Formula, Symmetry, Case, Functional, Remark, Result, expt.
GaAlP2, P-4m2, -2% biaxial strain in the (001) plane, LDA+SOC, -, orientationally averaged effective hole mass (harmonic average) 0.316 m_0, -
ordered BeTe0.5Se0.5, "P-4m2, No. 115", -, GFN1-xTB (tight binding), -, max. Γ phonon freq. (computed cell) 688.2 1/cm; mixing energy relative to BeTe and BeSe in the F-43m structure 44.95 meV atom⁻¹, -
Hf2ZrCN2, P3m1, -, r²SCAN, -, cell volume per atom 12.1 Å³/atom, -
In2AlNP2, "Imm2, No. 44", same cell size and shape as Ga2AlNP2, GGA-PBEsol, -, "calculated direct gap Eg,dir 0.579 eV", -
NbTi3N4, "P4/mmm, No. 123", -, PET-MAD-S 1.6 (machine-learned potential), -, ΔEf -1.77 eV atom⁻¹, -
TaVW2, "P4/mmm, No. 123", same cell size and shape as TaNbW2, r²SCAN, -, calculated E_gap 0.00 eV, -
NbTa2CN2, "P-6m2, No. 187", same cell size and shape as NbW2CN2, r²SCAN, -, N(E) within ~0.2 eV of EF 0.358 states/eV per atom, -
tetragonal barium dioxide, "I4/mmm, No. 139", sheared by +4.5% between the [110] and [001] axes, GGA-PBEsol, -, total energy per atom referenced to zero strain 2.982 meV atom⁻¹; shear stress τ 1.300 GPa, -
LaScO3 (lanthanum scandium oxide), "P-6m2, No. 187", same cell size and shape as LaLuO3, PET-OMat-S (machine-learned potential), -, C11 132.1 GPa; C12 70.89 GPa; C13 19.43 GPa; C33 273.7 GPa; C44 -1.80 GPa, -
β-cristobalite silicon(IV) oxide, "I-42d, No. 122", +2.25% (001) biaxial strain, PET-OMAD-S (machine-learned potential), -, cell volume per atom 15.8 Å³/atom, unstrained SiO2 (P3121): volume = 12.56 Å³/atom (diffraction)
AlBPSb, P3m1, -, GGA-PBEsol, doubtful, one-third of the trace of the high-frequency dielectric tensor 10.75; average lattice thermal conductivity at room temperature 70.06 W/m·K; lattice thermal conductivity κ⊥ (normal to c) at room temperature 82.24 W/m·K; c-axis component of the lattice thermal conductivity tensor at room temperature 45.68 W/m·K; average lattice thermal conductivity of the isotopically pure crystal at room temperature 72.47 W/m·K; long-wavelength refractive index n∞ averaged over polarisation directions 3.279, -
SrAl4, "I4/mmm, No. 139", -, r²SCAN, -, ΔEf -0.27 eV atom⁻¹, -
InScN2, P-4m2, -, PW91+SOC, -, conduction-band effective mass 0.27 m_0, -
delafossite LaCuO2, R-3m, at 8 GPa, r²SCAN, -, (V − V0)/V0 -6.269 %, -
CuAg3I4, P-43m, -, GGA-PBEsol, doubtful, one-third of the trace of the high-frequency dielectric tensor 5.924; long-wavelength refractive index n∞ averaged over polarisation directions 2.434, -
wurtzite zinc monosulfide, -, uniaxial strain ∥ [0001]: -0.5%, GGA-PBEsol, -, Hill shear modulus 33.76 GPa; Young's modulus E in the Hill approximation 88.91 GPa; C11 128.1 GPa; C12 62.18 GPa; C13 48.89 GPa, "unstrained ZnS (P63mc): shear modulus = 33.3 GPa (single crystal), Young's modulus = 87.3 GPa (single crystal), C12 = 66.3 GPa, C13 = 50.9 GPa; unstrained ZnS (wurtzite (2H), P63mc): C11 = 124 GPa (single crystal, 298 K)"
ZrNbN, "P3m1, No. 156", same cell size and shape as ZrWN, LDA, -, N(E) within ~0.2 eV of EF 0.434 states/eV per atom; average band velocity magnitude at EF 3.487 10⁵ m/s, -
CsNaS, "P4/nmm, No. 129", at p = 1.5 GPa, LDA, -, orientationally averaged effective hole mass (harmonic average) 1.171 m_0, -
InBNP, P3m1, -, PET-OMAD-S (machine-learned potential), -, cell volume per atom 13.7 Å³/atom, -
AlSb (aluminium antimonide), -, uniaxial strain ∥ [110]: -3%, MACE-MPA-0 (machine-learned potential), -, cell volume per atom 29.5 Å³/atom, unstrained AlSb (F-43m): volume = 28.86 Å³/atom (diffraction)
MoCu2Al, "F-43m, No. 216", -, GGA-PBEsol, -, K0 161 GPa, -
ordered HgSe0.75S0.25, "P-43m, No. 215", -, r²SCAN, doubtful: it includes the strain energy of another functional's geometry, mixing energy relative to HgS and HgSe in the F-43m structure 3.524 meV atom⁻¹, -
YNi2P2, "I4/mmm, No. 139", -, GGA-PBEsol, -, cell volume per atom 13.6 Å³/atom, -
ordered Sn0.25Si0.75, "P-4m2, No. 115", -, TPSS, -, cell volume per atom 23.7 Å³/atom, -